Calculated properties

[MACE-MPA-0 (machine-learned potential)] rhombohedral Fe6Ge4Li (#166): mean atomic volume = 13 Å3/atom; vs experiment: volume = 13.13 Å³/atom (diffraction)
[SevenNet-l3i5+D3(BJ) (machine-learned potential)] monoclinic dibismuth triselenide (#12): mean atomic volume = 28 Å3/atom; vs experiment: Bi2Se3 (R-3m): volume = 28.38 Å³/atom (diffraction)